Experiment gives PbS (Fm-3m) a volume of 25.98 Å³/atom (200 K, diffraction). Calculations on galena (lead sulphide) with r2SCAN meta-GGA yield a volume of 26.5 Å³ per atom.